Calculated properties

* MgCd2HgSe4 (Pmm2): PBE m_e* 0.06 mₑ
* Cd2AsBr, two-dimensional crystal, in-plane uniaxial ε = +0.8%, ⊥ shortest lattice translation: PBE mean nearest-neighbour distance 2.660 angstrom, separation of the outermost nuclei along the surface normal 3.920 angstrom, maximum first-shell bond length around bromine 2.917 angstrom
* TaNb2MoCo8 (P3m1): r2SCAN+rVV10 electronic density of states near the Fermi level (within about 0.4 eV) 1.155 states/eV per atom, spin polarization ratio near the Fermi energy -25.37 %, largest local spin magnetic moment μ_spin 1.766 μB
* AsAl2BN4 (Pm), +1.5% biaxial strain in the (001) plane, other dimensions held: PBE calculated E_g^dir 2.306 eV
* Ti3Mo3C2N4 (P-3m1): PET-MAD-S 1.6 (machine-learned potential) compression modulus 280 GPa
* NbCrSi (P-62m): PBE atomic volume 14 Å³/atom
* WMo3Se8 (P-6m2), +1.5% shear strain between [0001] and [11-20]: PBE+D3(BJ) mean nearest-neighbour distance 2.527 angstrom, minimum distance from Mo to its nearest neighbors 2.525 angstrom, maximum first-shell bond length around molybdenum 2.527 angstrom
* L12 FeNi3 (Pm-3m), +1.5% uniaxial deformation along [001]: WC (remark: doubtful: it includes the strain energy of another functional's geometry) energy relative to the unstrained structure 1.190 meV per atom
* hexagonal Ni2In (P63/mmc), at 3 GPa: vdW-DF-cx (remark: doubtful: the average over energy may be far from the value at the Fermi level itself, and can even change the other way) electronic density of states near the Fermi level (within about 0.2 eV) 0.679 states/eV per atom
* In2AlP3 (P3m1): PBEsol ρ 4.090 g/cc, mean nearest-neighbour distance 2.449 angstrom, a 4.058 angstrom, c-axis length 9.951 angstrom, average distance from the P site to its 4 nearest neighbors 2.487 angstrom
* WTiO4 (P21/c), +1% uniaxial deformation along [100]: PBE maximum first-shell bond length around titanium 2.048 angstrom, average Poisson strain -0.294 %
* In4TeSeS2, two-dimensional crystal, in-plane uniaxial ε = +2%, ⊥ shortest lattice translation: SevenNet-0 (machine-learned potential) energy relative to the unstrained structure 1.600 meV per atom, uniaxial stress (tension positive) 0.723 N/m
* Hf3TaS6Se2, two-dimensional crystal, ε_biax = +6% in plane: PBE+rVV10L electronic density of states near the Fermi level (within about 0.2 eV) 0.426 states/eV per atom
* SrAgAs (P63/mmc), +2.4% [1-100] uniaxial strain, lateral dimensions fixed: LDA (remark: doubtful: differences from other cells or methods may come from unequal k-meshes, smearings or other settings) minimum optical phonon frequency ω_min at the Γ point (imaginary modes negative) 43.63 cm-1
* hcp magnesium (P63/mmc), pressurized to 1 GPa: r²SCAN ρλ along the c-axis 9.561 10⁻¹⁶ Ω m²
* wurtzite ZnTe (P63mc): PBE+D3(BJ) calculated energy gap 1.1 eV [expt.: ZnTe (P63mc): band gap = 2.3 eV (nanostructure, micro-photoluminescence of single nanowires at room temperature)]